Computed values

Calculations on the (110) surface of chalcopyrite AgInSe2 (I-42d) (10.9 Å film) with LAK yield an ionization potential (IP) of 5.9 eV. With r2SCAN, we obtain for a freestanding sheet of PbZnO2 (P4mm, no. 99) (2-layer) (remark: doubtful) an ionization potential (IP) of 4.3 eV. In the lab, the (110) surface of GaSb (F-43m) shows an ionisation energy of 4.91 eV ((110) face). With LAK, we obtain for the gallium(III) antimonide-I (110) surface (slab thickness = 10.8 Å) an ionization potential (IP) of 4.6 eV. With PBEsol, we obtain for the (110) surface of chalcopyrite CuAlS2 (I-42d) (7.5 Å film) an ionization potential (IP) of 5.6 eV.